TlVO(SO4)2 (P212121) by r2SCAN => computed smallest direct gap including spin–orbit coupling (SOC) 1.93 eV
RbPb2Ta3O10 (P4/mmm) by r2SCAN => computed smallest direct gap including spin–orbit coupling (SOC) 3.15 eV
KTlZnCl6 (P312) by r²SCAN+rVV10 => computed smallest direct gap including spin–orbit coupling (SOC) 2.83 eV
lead chlorofluoride (Pnma) by r2SCAN => computed smallest direct gap including spin–orbit coupling (SOC) 3.95 eV [lab value: PbClF (P4/nmm): band gap = 5.2 eV (single crystal, reflection spectroscopy)]
K2Cu2HgCl6 (C2/m) by r²SCAN+rVV10 => computed smallest direct gap including spin–orbit coupling (SOC) 0.64 eV
Rb2TaSCl5 (I4mm) by r²SCAN+rVV10 => computed smallest direct gap including spin–orbit coupling (SOC) 2.45 eV
KLiCuI3 (P21/m) by r²SCAN+rVV10 => computed smallest direct gap including spin–orbit coupling (SOC) 2.66 eV
RbZnIBr2 (P21/m) by r²SCAN+rVV10 => computed smallest direct gap including spin–orbit coupling (SOC) 3.83 eV
Li8PoO6 (R-3) by r2SCAN => computed smallest direct gap including spin–orbit coupling (SOC) 3.04 eV
KCa2Cd2Sb3 (Pnma) by r²SCAN+rVV10 => computed smallest direct gap including spin–orbit coupling (SOC) 0.15 eV
barium iodate (C2/c) by r2SCAN => computed smallest direct gap including spin–orbit coupling (SOC) 4.15 eV
Tl5SbSe4 (C2/m) by r²SCAN+rVV10 => computed smallest direct gap including spin–orbit coupling (SOC) 0.21 eV
Ba2PaAs3 (C2/m) by r²SCAN+rVV10 => computed smallest direct gap including spin–orbit coupling (SOC) 0.99 eV
RaSrYNbO6 (C2/c) by r2SCAN => computed smallest direct gap including spin–orbit coupling (SOC) 3.60 eV
InTa2F11 (Ibam) by r2SCAN => computed smallest direct gap including spin–orbit coupling (SOC) 3.16 eV
Hf2O(AsO4)2 (C2/m) by r2SCAN => computed smallest direct gap including spin–orbit coupling (SOC) 5.13 eV